We ran PBE on Nb on the Zr site (NbZr) (next to 3 C and 3 N) in CN3Zr4 (No. 166) (1 in 16) and found that its substitution energy is 1.11 eV.

We ran PBEsol on a neutral O interstitial defect (O_i) in alpha-N4Si3 (28-atom cell, N-rich) (remark: doubtful: it includes the strain energy of another functional's geometry) and found that its formation energy is 1.26 eV.

We ran PBE+D3(BJ) on MoSeTe (No. 164) and found that its mean electron effective mass is 0.55 m_e.

We ran PBEsol on the (100) facet of O4SiTi (No. 65) (6.2 Å film) and found that its electron affinity is 4.64 eV.

We ran LDA on Sb on the Zn site (SbZn) in zinc gallium selenide ZnGa2Se4 (No. 82) (under +3% of biaxial strain in the (001) plane, 1 in 5) (remark: doubtful: it includes the strain energy of another functional's geometry) and found that its substitution energy is 2.42 eV.

When a neutral Si vacancy defect (VSi) (site 2 of 2) in GeN4Si2 (No. 11) (28-atom cell, from the pure elements) is calculated with r²SCAN, the formation energy is 11.94 eV.

When Cl on the Se site (ClSe) (next to 4 Cd and 2 Mg) in magnesium tin cadmium selenide Mg2SnCdSe4 (No. 123) (25% Cl) is calculated with PBE, the density of states within about 0.4 eV of the Fermi level is 0.237 states/eV per atom.

We ran PBEsol on the (001) surface of baddeleyite-type TiO2 (P21/c) (7.4 Å film) and found that its ionization energy is 7.73 eV. When TiO2 (P42/mnm) is measured, the ionisation energy is 7.36 eV (single crystal, (001) face, photoelectron spectroscopy).

We ran r²SCAN on a 2D sheet of BiGa2SbTe6 (No. 6) (2 layers) (remark: doubtful) and found that its electron affinity is 4.48 eV.

We ran PBEsol on Ge2NbO8Y (No. 82) and found that its lattice constant a is 4.863 Å and its lattice constant c is 10.69 Å.

When alpha-NaS is calculated with PET-OMAD-S+D3(BJ) (machine-learned potential), the formation energy is -0.97 eV/atom. As measured, it has a formation enthalpy of -412.1 kJ/mol for Na2S2.

We ran PBEsol on the (101) surface of LaMn2Ge2 (I4/mmm) (11.3 Å film) and found that its work function is 4.54 eV.

We ran PBEsol on a neutral Ni antisite on the Hf site (NiHf) (site 2 of 2) in hafnium nickel lead silicide Hf4Ni4PbSi3 (No. 215) (24-atom cell) and found that its mean outward shift of the defect site's first shell of neighbours is -0.016 Å and its largest shift of a host atom is 0.122 Å.

When the (111) facet of fcc Cu (22.6 Å film) is calculated with PW91 (remark: doubtful: it includes the strain energy of another functional's geometry), the surface energy is 1.28 J/m2. When Cu (Fm-3m) is measured, the mean surface energy is 1.67 J/m² (solid-vapour, used for boundary data at 1065 C).

We ran AM05 on the (11-20) facet of Ge3SSeTe (No. 156) (9.9 Å film) and found that its ionization energy is 4.65 eV.

We ran r²SCAN on the (10-10) facet of hafnium titanium nitride HfTiN2 (No. 164) (7.9 Å film) and found that its work function is 4.09 eV.

When Bi3SbSeTe5 (No. 8) is calculated with LDA, the volume is 31.1 Å³/atom.

We ran PBEsol on the (11-20) surface of CdZn4S4Se (R3m) (3.9 Å film) and found that its calculated smallest direct gap is 2.947 eV.

We ran PW91 on the tin germanide SnGe (No. 194) (remark: doubtful) and found that its density of states within about 0.2 eV of the Fermi level is 0.496 states/eV per atom.

We ran PBEsol on the (100) surface of CoCdAs (P4/nmm) (8.0 Å film) and found that its work function is 4.43 eV.

When the (111) facet of tin fluoride SnF2 (No. 225) (10.0 Å film) is calculated with HSE06@PBE, the electron affinity is 2.33 eV.

We ran PBEsol on GeO8Sn3 (No. 71) and found that its energy of mixing from SnO2 and GeO2 in the P42/mnm structure is 29.60 meV/atom.

When the (010) facet of magnesium zinc cadmium telluride Mg3ZnCd2Te6 (No. 8) (20.4 Å film) is calculated with r²SCAN, the ionization energy is 5.76 eV.

When Ge5NbSiW2 (No. 8) is calculated with r²SCAN, the density of states within about 0.2 eV of the Fermi level is 0.291 states/eV per atom.

When O on the N site (ON) (site 1 of 4) in scandium indium nitride Sc5InN6 (No. 65) (1 in 12) is calculated with PBEsol (remark: doubtful: it includes the strain energy of another functional's geometry), the substitution energy is -2.56 eV.

When Ta on the Nb site (TaNb) in delta′-NNb (1 in 18) is calculated with PET-OMat-S (machine-learned potential), the substitution energy is -0.11 eV.

When Au on the Zn site (AuZn) in rutile-type F2Zn (1 in 8) is calculated with r²SCAN, the net spin moment of the cell is 1 μB and the largest spin moment on one atom is 0.669 μB.

We ran HSE06@PBE on the (11-20) facet of As2BGa (No. 160) (14.9 Å film) and found that its ionization energy is 4.88 eV.

We ran PBE on LiN3Si2 (No. 36) and found that its volume is 9.9 Å³/atom.

When the (001) facet of alpha-MoSi2 (No. 139) (3.9 Å film) is calculated with PET-OMAD-S (machine-learned potential), the surface energy is 2.41 J/m2.

We ran rSCAN on P on the C site (PC) in 3C-CGe (6.25% P) (remark: doubtful) and found that its net spin moment of the cell is 0.104 μB and its largest spin moment on one atom is 0.002 μB.

We ran MACE-MPA-0 (machine-learned potential) on Pb on the In site (PbIn) (site 2 of 3) in indium aluminum nitride In3Al2N5 (No. 160) (1 in 12) and found that its substitution energy is 1.53 eV.